{"compound": "manganese zinc sulfide MnZnS2", "space_group": "P3m1", "system": "(11-20)-oriented surface, 5.8 Å slab", "method": "DFT (PBEsol)", "remark": "not the ground state", "largest spin moment on one atom [μB]": 4.165}
{"compound": "ordered WS1.25Se0.75", "space_group": "Cm", "system": "V_Se⁰ (site 2 of 3), supercell size: 24 atoms, reference: pure elements", "method": "optB88-vdW", "remark": "doubtful: it includes the strain energy of another functional's geometry", "formation energy [eV]": 2.7}
{"compound": "Ga3InSe3S", "space_group": "P3m1", "system": "Cd_Ga (site 1 of 3), dopant: Cd, 16.7%", "method": "PBE+D3(BJ)", "lattice constant a [Å]": 3.812, "lattice constant c [Å]": 15.87, "mean distance from the doped site to its 4 nearest neighbours [Å]": 2.612, "change in volume per atom [%]": 0.704}
{"compound": "Au2P3TeI2", "space_group": "Pm", "method": "DFT (PBEsol)", "mean distance from Te to its 3 nearest neighbours [Å]": 2.616, "mean distance from P to its 3 nearest neighbours [Å]": 2.371}
{"compound": "zinc tin oxide ZnSnO3", "space_group": "C2/m", "system": "(001)-oriented surface, 12.0 Å slab", "method": "HSE06@PBE", "ionization energy [eV]": 9.0}
{"compound": "GaCuSSe", "space_group": "Cc", "system": "(010)-oriented surface, 11.7 Å slab", "method": "DFT (PBE)", "ionization energy [eV]": 5.2}
{"compound": "GaInPAs", "space_group": "Pmc2_1", "method": "r2SCAN meta-GGA", "volume [Å³ per atom]": 24}
{"compound": "gallium aluminum oxide GaAlO3", "space_group": "R3c", "method": "GLLB-SC", "theoretical band gap [eV]": 6.5, "lab value": "GaAlO3 (alloy, R-3c): band gap 6.45 eV (film, XPS energy-loss onset)"}
{"compound": "3R-WS2", "space_group": "R3m", "system": "sheet, 2 layers", "method": "rSCAN", "remark": "doubtful", "ionization energy [eV]": 5.4, "lab value": "WS2 (R3m): ionisation energy 5.74 eV (film, 1 layer)"}
{"compound": "copper tin oxide CuSnO2", "space_group": "P4mm", "system": "two-dimensional structure, 2 layers thick", "method": "DFT-LDA", "remark": "doubtful", "work function [eV]": 5.5}
{"compound": "SnSiGe2", "space_group": "R3m", "system": "(11-20) surface, 8.2 Å film, hydrogen-capped", "method": "DFT (PBEsol)", "ionization energy [eV]": 4.5}
{"compound": "Mg2CaAsN", "space_group": "C2/m", "method": "DFT (PBE)", "density [g/cm³]": 2.720, "mean distance to the nearest neighbour [Å]": 2.255, "lattice constant a [Å]": 15.99, "lattice constant b [Å]": 4.155, "lattice constant c [Å]": 6.559, "β of the conventional cell [°]": 95.64}
{"compound": "thortveitite-type Mg2As2O7", "space_group": "C2/m", "system": "(110)-oriented surface, 10.2 Å slab", "method": "r2SCAN+rVV10", "ionization energy [eV]": 8.0}
{"compound": "cobalt chloride CoCl2", "system": "Li_Co in a sheet, dopant: Li, 14.3%", "method": "HSE03", "theoretical gap between filled and empty levels [eV]": 0.148, "net spin moment of the cell [μB]": 19, "largest spin moment on one atom [μB]": 2.720}
{"compound": "ordered Ta0.5Nb0.5C", "space_group": "P4/mmm", "system": "(110)-oriented surface, 8.9 Å slab", "method": "optB86b-vdW", "work function [eV]": 3.7}
{"compound": "Al2GeSiO7", "space_group": "Cm", "system": "(010)-oriented surface, 7.8 Å slab", "method": "PBE0@PBE", "theoretical band gap [eV]": 5.6}
{"compound": "magnesium cadmium zinc sulfide MgCdZn2S4", "space_group": "Cm", "method": "DFT (PBEsol)", "volume [Å³ per atom]": 21}
{"compound": "SnZn2GeO6", "space_group": "R3", "method": "HSE06 hybrid DFT", "theoretical widest gap near the Fermi level [eV]": 2.909, "theoretical gap between filled and empty levels [eV]": 2.909}
{"compound": "gallium aluminum arsenide GaAl2As3", "space_group": "Imm2", "method": "DFT (PBEsol)", "theoretical band gap [eV]": 1.3}
{"compound": "ordered In0.5Ga1.5O3", "space_group": "R3", "system": "V_Ga⁰ (site 2 of 3), supercell size: 40 atoms, reference: pure elements", "method": "SevenNet-l3i5 (machine-learned potential)", "formation energy [eV]": 8.4}
{"compound": "barium hafnium telluride BaHfTe3", "space_group": "Pnma", "system": "(100)-oriented surface, 12.0 Å slab", "method": "DFT (PBEsol)", "ionization energy [eV]": 5.1}
{"compound": "intermetallic FeIrMn2", "space_group": "Fm-3m", "method": "DFT (PBE)", "lattice constant a [Å]": 5.871}
{"compound": "NbGa3", "space_group": "I4/mmm", "system": "(100) surface, 9.4 Å film", "method": "optB86b-vdW", "remark": "doubtful: it includes the strain energy of another functional's geometry", "surface energy [J/m²]": 1.8}
{"compound": "clinopyroxene MgGeO3", "system": "(001)-oriented surface, 5.1 Å slab", "method": "DFT (PBE)", "remark": "doubtful: the cells may differ in a second way, such as a distortion that only some of them made, so their differences needn't come from the stated change", "ionization energy [eV]": 6.3}